Q: What does r2SCAN meta-GGA give for Li$_{31}$MnO$_{8}$Cl$_{16}$ [P4mm, tetragonal] (remark: the magnetic order is undecided)?
A: The max. atomic moment is 3.14 μ_B, the saturation magnetization is 0.06 T and the FM stabilisation energy against the most favourable competing order is 0.0 meV per magnetic atom.

Task: estimate the r2SCAN meta-GGA result for a (201)-oriented surface of intermetallic CaPdAl$_{6}$ [P4/mmm, tetragonal].
Answer: surface energy per unit area 1.19 J/m²

Task: estimate the r²SCAN+rVV10 result for intermetallic PtPbBi [F$\bar{4}$3m, cubic].
Answer: formation enthalpy -0.17 eV per atom

Q: What does r2SCAN meta-GGA give for alpha-terbium sesquisulfide?
A: The density ρ is 6.31 g/cm^3 and the formation energy with respect to competing phases is -38 meV per atom.
Experiment gives Tb2S3 (Pnma) a density of 6.35 g/cm³ (orthorhombic).

Task: estimate the r2SCAN meta-GGA result for a (110)-oriented surface of barium palladium silicide BaPd$_{2}$Si$_{2}$ [P4/mmm, tetragonal].
Answer: surface energy per unit area 0.93 J/m²

Task: estimate the r2SCAN meta-GGA result for Ag4Mg3TeO8 [R-3m] (elements: metals).
Answer: formation energy of the most stable exchange antisite pair 2.05 eV

Q: What does r²SCAN+rVV10 give for Ba$_{4}$N$_{2}$Cl [R$\bar{3}$m, rhombohedral]?
A: The weighted surface energy of the Wulff shape is 0.36 J/m², the flatness of the equilibrium crystal shape is 1.1, the particle elongation (Gibbs–Wulff construction) is 1, the Wadell sphericity of the Wulff polyhedron is 0.87 and the formation energy of a 5 nm nanoparticle is -1.127 eV per atom.

Task: estimate the r²SCAN, against HSE06's band edges result for interstitial Cu in LuYAl2O6 [Pmc21].
Answer: position of the defect's donor level below E$_{CBM}$ 1.74 eV, acceptor CTL w.r.t. VBM 6.16 eV and min(E$_{T}$ − E$_{V}$, E$_{C}$ − E$_{T}$) for the deepest defect level 2.01 eV

Task: estimate the r2SCAN meta-GGA result for the copper sulfide Cu$_{3}$S$_{2}$ [P$\bar{4}$2$_{1}$m, tetragonal].
Answer: density ρ 5.54 g/cm^3, formation energy with respect to competing phases -14 meV per atom, crystal binding energy relative to isolated atoms 3.78 eV per atom and DOS(E$_{F}$) 0.65 per eV per atom

Q: What does derived from HSE06, and from the study of a defect (r²SCAN, against HSE06's band edges) give for the H$_{i}$ defect in erbium gallium oxide ErGaO$_{3}$ [P6$_{3}$cm, hexagonal] (remark: 4f levels left out)?
A: The energy of formation of singly positively charged hydrogen with the Fermi energy at the hydrogen donor level is 1.82 eV.

Task: estimate the r2SCAN meta-GGA result for a (10$\bar{1}$1)-oriented surface of intermetallic YOs$_{3}$Be$_{2}$Al$_{6}$ [P6/mmm, hexagonal].
Answer: WF 3.46 eV

Task: estimate the r2SCAN meta-GGA result for the zirconium titanium nitride ZrTiN$_{2}$ [R$\bar{3}$m, rhombohedral].
Answer: density ρ 6.32 g/cm^3, formation energy with respect to competing phases 187 meV per atom, crystal binding energy relative to isolated atoms 6.75 eV per atom and DOS(E$_{F}$) 0.31 per eV per atom

Q: What does r2SCAN meta-GGA give for Hf$_{21}$TlGeC$_{14}$Sb$_{13}$ [R3, rhombohedral]?
A: The V/N is 20.7 Å3/atom.

Q: What does r²SCAN+rVV10 give for NiGa2Se4 [P-3m1]?
A: The shear elastic modulus is 23 GPa and the Young's modulus E is 59 GPa.

Q: What does r2SCAN meta-GGA give for intermetallic CaSn$_{2}$Bi$_{2}$ [R$\bar{3}$m, rhombohedral]?
A: The formation enthalpy is -0.32 eV per atom.

Q: What does r2SCAN meta-GGA give for monocalcium gallate [Pna2$_{1}$, orthorhombic]?
A: The ionisation energy of a hydrogen-like donor is 57.0 meV, the a$_{B}$* of a hydrogen-like donor is 11.2 Å and the static dielectric constant for point-charge screening is 11.4.

Q: What does r²SCAN+rVV10 give for Rb$_{3}$SbTe$_{4}$ [Pnma, orthorhombic]?
A: The density ρ is 4.27 g/cm^3 and the crystal binding energy relative to isolated atoms is 2.72 eV per atom.

Q: What does r2SCAN meta-GGA give for Cs$_{16}$Ag$_{7}$BiIn$_{8}$Cl$_{48}$ [Fm$\bar{3}$m, cubic]?
A: The density ρ is 4.00 g/cm^3, the formation energy with respect to competing phases is 30 meV per atom, the crystal binding energy relative to isolated atoms is 3.10 eV per atom and the DOS(E$_{F}$) is 0.05 per eV per atom.

Q: What does r2SCAN meta-GGA give for YHf2ZrN4 [P21/m]?
A: The calculated VBM–CBM gap is 0.00 eV.

Q: What does r²SCAN+rVV10 give for NbMo2O8F [P21/m]?
A: The formation enthalpy is -2.39 eV per atom.

Q: What does r2SCAN meta-GGA give for a (100)-oriented surface of magnesium orthoarsenate [P2$_{1}$/c, monoclinic]?
A: The surface energy per unit area is 0.90 J/m².

Q: What does r2SCAN meta-GGA give for KBaScWO6 [P42/mmc]?
A: The V/N is 13.3 Å3/atom.

Task: estimate the r2SCAN meta-GGA result for α-Ga$_{4}$GeO$_{8}$.
Answer: weighted surface energy of the Wulff shape 1.20 J/m², surface area fraction of the dominant form on the equilibrium crystal shape 37 %, flatness of the equilibrium crystal shape 1.33, particle elongation (Gibbs–Wulff construction) 1.04, Wadell sphericity of the Wulff polyhedron 0.89 and formation energy of a 5 nm nanoparticle -1.914 eV per atom

Q: What does r2SCAN meta-GGA give for SrNdON [P4/nmm, tetragonal]?
A: The shear elastic modulus is 67 GPa and the Young's modulus E is 163 GPa.

Q: What does r²SCAN+rVV10 give for W$_{10}$Mo$_{5}$Tc$_{3}$SnSb [Amm2, orthorhombic] (treated as non-magnetic)?
A: The formation enthalpy is 0.02 eV per atom.

Q: What does r2SCAN meta-GGA give for a (0001)-oriented surface of nickel germanide Ni$_{5}$Ge$_{3}$ [R$\bar{3}$m, rhombohedral] (treated as non-magnetic)?
A: The surface energy per unit area is 0.67 J/m².

Task: estimate the r²SCAN+rVV10 result for CF [P63mc].
Answer: V/N 8.0 Å3/atom
In experiments on CF (I41/a), the volume is 12.62 Å³/atom (125 K, diffraction).

Task: estimate the r²SCAN+rVV10 result for the strontium palladium arsenide SrPdAs [P6$_{3}$/mmc, hexagonal].
Answer: density ρ 6.37 g/cm^3, formation energy with respect to competing phases 6 meV per atom, crystal binding energy relative to isolated atoms 4.22 eV per atom and DOS(E$_{F}$) 0.61 per eV per atom

Task: estimate the r2SCAN meta-GGA result for the (10-1) surface of Tl2ThTe3 [C2/m].
Answer: surface energy per unit area 0.28 J/m²

Task: estimate the r2SCAN meta-GGA result for intermetallic LuRuAl [Cmcm, orthorhombic].
Answer: density ρ 9.57 g/cm^3, formation energy with respect to competing phases 21 meV per atom, crystal binding energy relative to isolated atoms 5.36 eV per atom and DOS(E$_{F}$) 0.83 per eV per atom

Q: What does r²SCAN+rVV10 give for zinc(II) selenide [Pnnm, orthorhombic]?
A: The net magnetic moment μ is 0.00 μB/atom.

Task: estimate the r2SCAN meta-GGA result for a (4$\bar{3}$$\bar{1}$1)-oriented surface of intermetallic MgTi$_{6}$Ru$_{7}$ [R$\bar{3}$, rhombohedral].
Answer: surface energy per unit area 2.90 J/m²